DFT results

Q: What does PET-OMat-S (machine-learned potential) give for Si₃GeSn₂ (P3m1, #156)?
A: The E_f is 0.18 eV atom⁻¹.

Task: estimate the revPBE result for MgV₄O₈ (F-43m, #216).
Answer: calculated band gap 0.00 eV

Task: estimate the PET-MAD-S 1.6 (machine-learned potential) result for YSc₂N₃ (P-3m1, #164).
Answer: C44 146.3 GPa, Poisson's ratio (Hill) 0.171, aggregate compressional wave velocity VP 8.579 km/s, isotropic aggregate VS 5.402 km/s and θD^el 765.0 K

Task: estimate the HSE result for ordered W₀.₇₅Mo₀.₂₅O₃ (P4, #75).
Answer: calculated smallest valence-to-conduction band gap at the same k-point 1.842 eV

Task: estimate the r²SCAN result for CsKMgSe₂ (P-4m2, #115) (4.5 GPa).
Answer: average volume per atom 30.1 Å³ per atom

Task: estimate the PBE+rVV10L result for TaWMo₂Si₈ (Cmm2, #35) (1.5 GPa).
Answer: DOS near EF (about ±0.4 eV) 0.239 states/eV per atom

Q: What does GGA-PBEsol give for ScCo4Al8 (I4/mmm)?
A: The a-axis length is 8.367 Å, the c is 5.028 Å, the theoretical density is 4.685 g/cc, the average nearest-neighbor distance is 2.506 Å, the minimum first-shell distance around Sc is 2.796 Å and the distance from Sc to its farthest first-shell neighbor is 3.214 Å.

Task: estimate the GGA-PBEsol result for Pb2SSe (P4/nmm) (-1.6% uniaxial strain along [001]) (remark: doubtful).
Answer: elastic strain energy 3.415 meV atom⁻¹

Q: What does GGA-PBEsol give for ScYN₂ (I4₁/amd, #141) (fixed ScInN₂ cell)?
A: The DOS near EF (about ±0.2 eV) is 0.021 states/eV per atom.

Q: What does GGA-PBE give for VNbC₂ (Imma, #74)?
A: The calculated band gap is 0.00 eV.

Q: What does LDA give for Ba₂Hf₇S₁₆ (R-3, #148)?
A: The electron effective mass m* is 1.64 m0.

Q: What does GGA-PBE give for Ta₂O₅ (Cmmm, #65) (+4.5% equibiaxial strain in (001))?
A: The hole conductivity effective mass (directional harmonic mean) is 2.369 m0, the elastic strain energy is 84.48 meV atom⁻¹ and the half-trace of the in-plane stress tensor (compression negative) is 19.23 GPa.

Q: What does SevenNet-l3i5+D3(BJ) (machine-learned potential) give for Mg₂SnTiO₆ (Pmm2, #25)?
A: The average volume per atom is 13.2 Å³ per atom.

Task: estimate the r2SCANh result for Ba₂ZrPbO₆ (P4/mmm, #123) (8 GPa).
Answer: calculated band gap 3.13 eV

Task: estimate the GGA-PBEsol result for FeCrSiGe (P2₁, #4) (-0.5% equibiaxial strain in (100)).
Answer: average volume per atom 11.9 Å³ per atom

Q: What does r²SCAN give for CuAu-type LiBi?
A: The θD^el is 159.4 K.
In the lab, LiBi (P4/mmm) shows a Debye temperature of 133 K (calorimetric, T^3 term of low-temperature heat capacity in 1 kOe).